Calculated properties

Compound  Symmetry  System  Method  Remark  Result  experimental value
HfFeAuSi2  I-4m2  -  WC  -  N(E) within ~0.2 eV of EF 0.633 states/eV per atom  -
MgZr3Pt2  P4/mmm  -  DFT-PBEsol  -  lowest zone-centre optic mode frequency (negative when imaginary) 62.50 cm-1  -
Hf3Mo2C3N2  I4/mmm  -  DFT-PBEsol  -  average volume per atom 11.1 Å^3/atom  -
Mn2GaS4  Fd-3m  -  DFT-PBEsol  not the ground state  shear sound speed (polycrystalline) 2.486 km s⁻¹; Debye temperature ΘD from the average sound velocity 299.3 K  -
NaAgGaAlO4  C2  -  DFT-PBEsol  -  average volume per atom 12.8 Å^3/atom  -
PbB2Te4  I422  -  MACE-MPA-0 (machine-learned potential)  -  incompressibility 31 GPa  -
RbSc5Te4Se4  Cm  +3.6% biaxial strain in the (001) plane  revPBE0  -  computed E_gap 2.30 eV  -
NaGaTe2  R-3m  -  DFT-PBEsol  -  average volume per atom 26.9 Å^3/atom  -
PdPtCu4Zn6  I4/mmm  -  hybrid DFT (HSE06)  -  N(E) within ~0.4 eV of EF 0.253 states/eV per atom  -
Rb2TiWN4  I-4  -  MACE-MPA-0 (machine-learned potential)  -  heat of formation -0.83 eV per atom  -
CsAgAu2Se2  C2/m  C2/m site ordering, fraction of unlike pairs = 67%  DFT-PBEsol  -  computed E_gap 1.35 eV  -
Ag2GeS3  Cc  biaxially strained by +3% in the (001) plane  hybrid DFT (HSE06)  -  computed min. direct gap 1.429 eV  unstrained Ag2GeS3 (Cmc21): smallest direct gap = 2.13 eV (powder, UV-vis diffuse reflectance)
Ni3AgIn2Bi  Cm  -  DFT (r2SCAN)  -  average volume per atom 17.8 Å^3/atom  -
C2H2N2S2  Pbca  external pressure of 3 GPa  HSE06+D3(BJ)  doubtful: the cells may differ in a second way, such as a distortion that only some of them made, so their differences needn't come from the stated change  computed E_gap 3.72 eV  -
NaCaP  F-43m  -  r²SCAN50  -  computed E_gap 4.70 eV  -
ordered Sn0.5Ge0.5O2  I-4  -  DFT-PBEsol  -  average volume per atom 18.7 Å^3/atom  -
KNbN2  Fd-3m  at the lattice parameters of KVN2  hybrid DFT (HSE06)  -  computed min. direct gap 3.192 eV  -
W8Zn  I4/mmm  -  PET-OMat-S (machine-learned potential)  -  heat of formation 0.14 eV per atom  -
HfZrN2O  I4mm  -  MS-B86bl  doubtful  direction-averaged hole mass mh (harmonic mean) 0.590 m_e  -
orthorhombic CaVO3  Pnma  at 2 GPa  DFT (r2SCAN)  -  average volume per atom 10.6 Å^3/atom  -
Ti3Fe4Sn  P4/mmm  at the lattice parameters of Ti3Fe4Ga  DFT (r2SCAN)  -  N(E) within ~0.2 eV of EF 0.222 states/eV per atom  -
SnTiBr6  Fm-3m  -  DFT (LDA)  without LO-TO splitting  highest Γ-point phonon frequency 223 cm-1  -
CaB2O4  Cccm  -  DFT (r2SCAN)  -  average volume per atom 9.7 Å^3/atom  CaB2O4 (Pccn): volume = 10.35 Å³/atom (diffraction)
YNi2P2  Fddd  on the lattice of YNi2B2  hybrid DFT (HSE06)  -  computed E_gap 0.00 eV  -
Ta3Si4Ge2  C2  at the lattice parameters of V3Si4Ge2  SCAN+rVV10  -  N(E) within ~0.2 eV of EF 0.334 states/eV per atom  -
Cu2HgSnTe4  I-42m  -  DFT-PBEsol  -  average volume per atom 29.5 Å^3/atom  -
thortveitite-type In2Si2O7  -  external pressure of 3 GPa  HSE06+BSE  -  n(589 nm) with excitonic effects 1.904  -
TaCoPd6  P-6m2  at the lattice parameters of TaNbPd6  DFT (r2SCAN)  doubtful: the run may have ended in a false, metastable or unconverged electronic or spin state  N(E) within ~0.2 eV of EF 0.562 states/eV per atom; spin polarization near the Fermi level -38.66 %  -
ordered Mg0.6Zn0.4S0.2Te0.8  R3m  at the lattice parameters of Cd3Zn2STe4  DFT (r2SCAN)  -  computed E_gap 1.19 eV  -
Sb2O5  Cmmm  -  DFT (r2SCAN)  -  total-energy difference E − E_C2/c 91.16 meV atom⁻¹  -
Cu7Ag  Fm-3m  at the lattice parameters of Pd7Ag  LDA+SOC  doubtful  Debye temperature ΘD from the average sound velocity 252.6 K  -
CsHgTlCl6  P312  -  DFT (r2SCAN)  -  heat of formation -1.16 eV per atom  -